PBE+U predicts that trigonal V2Co4O9 (space group P-3c1) has a net magnetization of 0.0 μB per atom.
LDA predicts that spinel Co2SiO4 (ε_biax = +1.5% in the (001) plane) has a net magnetization of 0.9 μB per atom.
PBEsol predicts that trigonal PrKH2 (space group P-3m1) (at a pressure of 1.5 GPa) has a net magnetization of 0.6 μB per atom.
PBEsol gives Ba2RuTaO6 (space group P4/mmm) (+1.2% biaxial strain in the (001) plane) a net magnetization of 0.1 μB per atom.
LDA gives layered perovskite RuSr2O4 a net magnetization of 0.0 μB per atom.
PBEsol gives tetragonal PtNiCoFe (space group P4/mmm) (using the FePdNiPt cell parameters) a net magnetization of 1.4 μB per atom. Experiment gives unstrained Fe0.25Co0.25Ni0.25Pt0.25 (alloy, Fm-3m) a saturation moment per atom of 1.456 μB (50 K, isothermal magnetization curve).
PBEsol predicts that orthorhombic V2Se5 (space group Pbam) (at a pressure of 10 GPa) has a net magnetization of 0.2 μB per atom.
HSEsol predicts that Ba2FeMoO6 (space group P4/mmm) (P4/mmm order with 33% unlike pairs) has a net magnetization of 0.5 μB per atom. In experiments on Ba2FeMoO6 (Fm-3m), the saturation moment per atom is 0.372 μB (polycrystal, 10 K, SQUID magnetometry).
RPBE predicts that monoclinic Co8GeSi3 (space group Pm) has a net magnetization of 0.2 μB per atom.
SCAN gives hexagonal VTl2CS (space group P-6m2) (FM spin arrangement) (remark: doubtful) a net magnetization of 0.2 μB per atom.
PBE+U gives Cs2RbNi3F9 (space group P63/mmc) a net magnetization of 0.0 μB per atom.
LDA predicts that tetragonal Cu3Pt2Co3 (space group P4mm) (ε_biax = -2% in the (001) plane) has a net magnetization of 0.7 μB per atom.